Calculated properties

Mn2Ir3B2 (#65) by r²SCAN -> net spin moment 0.00 μ_B/atom
W2Be3Si (P63/mmc) by r²SCAN -> modulus of rigidity (G) 171 GPa, tensile modulus 414 GPa
MnCr2VTe6 (#148) by r²SCAN -> volume per atom 26.1 Å^3/atom
MgBe3O4 (#31) by a search for other structures (HSE06, from learned potentials' guesses) -> energy above this phase of the most stable alternative polymorph from a structure search -2 meV atom⁻¹
Zr3C (P-3m1) by r²SCAN -> mass density 6.23 g/cm^3, cohesive energy Ec 6.65 eV per atom, D(EF) 0.728 per eV per atom
DyCoGe (#62) by r²SCAN -> bulk modulus B0 95 GPa
Co2PdZn2 (#139) by PBEsol -> net spin moment 0.00 μ_B/atom
PuCuHg (#194) by r²SCAN -> computed electronic band gap 0.00 eV
CrNbWO6 (#102) by r2SCAN+U -> computed electronic band gap 1.25 eV
Hf(CO3)2 (P21/c) by r2SCAN+rVV10 -> net spin moment 0.00 μ_B/atom
BaHfSeS2 (#62) by r2SCAN+rVV10 -> net spin moment 0.00 μ_B/atom
C2O4N4S3 (#15) by HSE06+D3 -> computed direct band gap 2.82 eV, mass density 2.00 g/cm^3, E_hull (compound itself excluded from the hull) 892 meV atom⁻¹
Nb5Te4 (#87) by r²SCAN -> computed electronic band gap 0.00 eV
AgGaAl2 (R-3m) by derived from r2SCAN and from the RPA on the volume (on r2SCAN's orbitals) -> decrease in size with the random phase approximation -1.9 %
WGa (C2/m) by r²SCAN -> mass density 11.61 g/cm^3, E_hull (compound itself excluded from the hull) 74 meV atom⁻¹, cohesive energy Ec 5.39 eV per atom, D(EF) 0.21 per eV per atom
Zn2TiMoN4 (#6) by r²SCAN -> formation energy from the elements -0.66 eV per atom
BaAu2S2 (#141) by r²SCAN -> modulus of rigidity (G) 10 GPa, tensile modulus 28 GPa
Zr2WO7 (#12) by r2SCAN+rVV10 -> computed electronic band gap 1.02 eV
ErNi2ScO5 (#36) by r2SCAN+U (remark: 4f moments left out) -> net spin moment 0.00 μ_B/atom
Co2ClF3 (#12) by r2SCAN+U+rVV10 -> largest local moment 2.63 μ_B, magnetic polarization J 0.00 T, energetic preference for ferromagnetism over the lowest-lying alternative ordering -7 meV per magnetic atom
Na10CaIn8TiS20 (#3) by GW (G₀W₀@r2SCAN) -> computed electronic band gap 2.71 eV
Ba2V2Se5 (#2) by r²SCAN -> volume per atom 27.4 Å^3/atom
PbFeO(BO3) (#62) by r2SCAN+U+rVV10 -> volume per atom 12.4 Å^3/atom [experiment: volume 12.43 Å³/atom (diffraction)]
Sr2NiO4 (#139) by r2SCAN+U -> volume per atom 12.9 Å^3/atom